First-principles data

CaSnO3 (space group R-3)
functional: HSE12s
calculated band gap: 5.06 eV
measured: band gap = 4.4 eV (powder, optical absorption)

As2C2NbTa5 (space group Amm2)
functional: PET-OMat-S (machine-learned potential)
bulk modulus B: 206 GPa

Co9CuFe2 (space group P4/mmm)
functional: DFT (PBEsol)
volume per atom: 10.6 Å³/atom

Ga2In2SeTe3 (space group R3m), under biaxial strain of -3.6% in the (0001) plane, other dimensions fixed
functional: DFT (PBEsol)
remark: doubtful
density of states within about 0.2 eV of the Fermi energy: 0.357 states/eV per atom
E_strain: 25.98 meV atom⁻¹

AuGaNb (space group P63/mmc)
functional: MS1
heat of formation: -0.33 eV/atom

RuCo2NiAl4 (space group P4/mmm), +1.2% biaxial strain in the (100) plane
functional: DFT (PBEsol)
volume per atom: 12.1 Å³/atom

NaRhS2 (space group P-3m1)
functional: PET-OMat-S (machine-learned potential)
second-order elastic constant C44: 24.81 GPa
ν_VRH: 0.283
polycrystalline longitudinal elastic wave velocity v_l: 5.119 km s⁻¹
polycrystalline shear wave velocity: 2.814 km s⁻¹
Debye temperature from elastic wave velocities: 355.0 K

C2H6Hg2O6Se2 (space group C2/c), P = 6 GPa
functional: r2SCAN+D3(BJ)
harmonic average of the effective mass of holes over crystal directions: 1.694 m_e